Within PET-OMat-S+D3(BJ) (machine-learned potential), Ga2AlP2As (space group Cm) is found to have a Voigt–Reuss–Hill shear modulus of 45.57 GPa, a Young's modulus (Voigt–Reuss–Hill average) of 114.5 GPa, a Poisson's ratio (Voigt–Reuss–Hill average) of 0.256, an estimated Vickers hardness (empirical correlation) of 6.881 GPa, a longitudinal sound speed in the polycrystalline material of 5.903 km s⁻¹ and a S-wave velocity of the polycrystalline material of 3.379 km s⁻¹.
Within HSE06@PBE, lithium niobite (space group P63/mmc) (+0.75% biaxial strain in the (0001) plane) is found to have a calculated Eg^dir of 2.377 eV.
MgAu (space group Pm-3m) (on the lattice of MgPd) was studied in r²SCAN, where its ρ(300 K) equals 4 μΩ cm.
Experimentally, OsO2 (P42/mnm) has a volume of 10.75 Å³/atom (diffraction). osmium dioxide (space group P42/mnm) was studied in GGA-PBE, where its average volume per atom equals 11 Å³/atom.
Within MS2, Na3LiH4 (space group Pm-3m) is found to have a hole effective mass mh* harmonically averaged over directions of 1.060 m_e.
fcc platinum (+2.4% shear strain between [110] and [001]) was studied in PET-OMat-S (machine-learned potential), where its energy difference ΔE with respect to the unstrained lattice equals 2.208 meV/atom and its shear stress σs equals 1.839 GPa.
In the lab, Al0.5In0.5P (alloy, F-43m) shows a smallest direct gap of 2.61 eV (film, 6e+17 carriers per cm³, p-type cladding layer in laser structure, photoreflectance). InAlP2 (space group P-4m2) (+0.8% biaxial strain in the (100) plane) was studied in B3PW91, where its calculated electronic band gap equals 2.7 eV.
Within r²SCAN, RuIrAgMo (space group P3m1) (remark: without LO-TO splitting) is found to have a top zone-centre optical mode of 258 cm^-1.
Within GGA-PBE, ScGaN2 (space group R-3m) is found to have a calculated electronic band gap of 1.5 eV.
Within GGA-PBEsol, half-Heusler HfPtGe is found to have a conduction-band effective mass of 0.99 m_e.
Within PET-OMAD-S (machine-learned potential), Nb2MoB6 (space group R-3m) is found to have a bulk modulus B0 of 256 GPa.
Within r²SCAN, Nb2CSi (space group P-6m2) is found to have a product of resistivity and electron mean free path, averaged over directions of 20.96 10⁻¹⁶ Ω m², a (ρλ)_ab of 17.30 10⁻¹⁶ Ω m², a ρλ figure of merit for c-axis transport of 36.27 10⁻¹⁶ Ω m², a Poisson's ratio (Voigt–Reuss–Hill average) of 0.343, a longitudinal sound speed in the polycrystalline material of 6.751 km s⁻¹ and a S-wave velocity of the polycrystalline material of 3.297 km s⁻¹.
Within DFT-LDA, TiTaCN (space group P4/mmm) is found to have a minimum optical phonon frequency ω_min at the Γ point (imaginary modes negative) of 222.1 cm^-1.
Experimentally, KTaO3 (Pm-3m) has a volume of 12.69 Å³/atom (298 K, diffraction). perovskite KTO was studied in PET-OMAD-S (machine-learned potential), where its average volume per atom equals 13 Å³/atom.
GaAl2P3 (space group I-4m2) (-0.8% uniaxial strain along [001]) was studied in GGA-PBEsol, where its hole effective mass mh* harmonically averaged over directions equals 0.349 m_e, its energy difference ΔE with respect to the unstrained lattice equals 0.364 meV/atom and its applied uniaxial stress (σ > 0 for tension) equals -0.684 GPa.
L10 AuCu (space group P4/mmm) (+0.5% biaxial strain in the (001) plane) was studied in EAM (force field), where its energy difference ΔE with respect to the unstrained lattice equals 0.120 meV/atom and its mean in-plane normal stress in the tension-positive convention equals 0.258 GPa.
Experiment gives InN (P63mc) a band gap of 0.67 eV (wurtzite, 300 K). Within PBE0, wurtzite indium(III) nitride is found to have a calculated Eg^dir of 1.354 eV.
RuIr (space group P-3m1) was studied in GGA-PBEsol, where its ΔHf equals 0.0 eV/atom.
Experiment gives unstrained MgB2 (P6/mmm) a volume of 9.68 Å³/atom (diffraction). Within r²SCAN, AlB2-type magnesium diboride (space group P6/mmm) (-1.5% uniaxial strain along [11-20]) is found to have an average volume per atom of 9 Å³/atom.
MoVC2 (space group R-3m) was studied in GGA-PBE, where its DOS within ~0.2 eV of EF equals 0.580 states/eV per atom and its average vF equals 4.980 10⁵ m/s.
Within PBEsol on HSE06 bands with spin–orbit coupling, B1 strontium telluride is found to have an isotropic average of the electron mobility at T = 300 K of 71.04 cm²/(V s) and a p-type carrier mobility at 300 K (orientational average) of 53.53 cm²/(V s).
Experiment gives unstrained Mo3Al (A15, Pm-3n) a band gap of 0 eV (a metal, no gap). Mo3Al (space group Pm-3m) (on the lattice of Mo3Ni) was studied in vdW-DF2, where its calculated electronic band gap equals 0.0 eV.
TiSiSe (space group P4/nmm) was studied in DFT-LDA, where its C44 equals 102.2 GPa, its Poisson's ratio (Voigt–Reuss–Hill average) equals 0.207, its longitudinal sound speed in the polycrystalline material equals 6.901 km s⁻¹, its S-wave velocity of the polycrystalline material equals 4.196 km s⁻¹ and its Debye temperature from elastic constants equals 555.1 K.
In experiments on KMgF3 (Pm-3m), a = 3.978 Å and the density is 3.2 g/cm³. Within GGA-PBEsol, cubic perovskite potassium magnesium trifluoride is found to have an a of 3.992 angstrom, a mass density of 3.144 g/cm³, an average nearest-neighbour interatomic distance of 2.161 angstrom, a minimum first-shell coordination distance d_min of Mg of 1.996 angstrom and a longest Mg bond length in the first coordination shell of 1.996 angstrom.
In the lab, unstrained ZnGeN2 (Pna21) shows a volume of 11.40 Å³/atom (diffraction). Within MACE-MPA-0 (machine-learned potential), zinc germanium nitride (space group R-3m) (+0.5% biaxial strain in the (0001) plane) is found to have an average volume per atom of 10 Å³/atom.
In experiments on ZnSe (P63mc), the band gap is 2.8 eV (wurtzite, 300 K, direct). wurtzite ZnSe (space group P63mc) was studied in r²SCANh, where its calculated Eg^dir equals 2.629 eV.
Within GGA-PBEsol, Nb2VCN2 (space group I4mm) is found to have an average volume per atom of 10 Å³/atom.
Within AM05, rutile stannic oxide (+1% uniaxial strain along [001]) is found to have an energy difference ΔE with respect to the unstrained lattice of 1.035 meV/atom and an applied uniaxial stress (σ > 0 for tension) of 2.625 GPa.
When BeS (F-43m) is measured, the band gap is 5.5 eV. Within HSE06@PBE, zinc-blende beryllium sulphide (space group F-43m) is found to have a calculated electronic band gap of 4.1 eV.
Within PET-OMat-S+D3(BJ) (machine-learned potential), ceria (cerium dioxide) (+2.25% biaxial strain in the (001) plane) is found to have an energy difference ΔE with respect to the unstrained lattice of 15.58 meV/atom and a mean in-plane normal stress in the tension-positive convention of 8.078 GPa.
Experimentally, unstrained BP (F-43m) has an electron mobility of 120 cm²/(V s) (300 K, drift mobility, purest material). Experimentally, unstrained BP (adamantine, F-43m) has a hole mobility of 500 cm²/(V s) (300 K, Hall mobility). c-boron phosphide (-1.2% uniaxial strain along [111]) was studied in PBEsol on HSE06 bands with spin–orbit coupling, where its isotropic average of the electron mobility at T = 300 K equals 1173 cm²/(V s), its electron mobility parallel to the applied stress at 300 K equals 1020 cm²/(V s), its electron mobility μe at 300 K averaged over directions normal to the stress axis equals 1250 cm²/(V s), its p-type carrier mobility at 300 K (orientational average) equals 2531 cm²/(V s), its hole mobility along the stress direction at 300 K equals 5465 cm²/(V s) and its mean hole mobility transverse to the applied stress at 300 K equals 1064 cm²/(V s).
W3Ni (space group Pm-3m) was studied in MACE-MPA-0 (machine-learned potential) (remark: without LO-TO splitting), where its top zone-centre optical mode equals 155 cm^-1.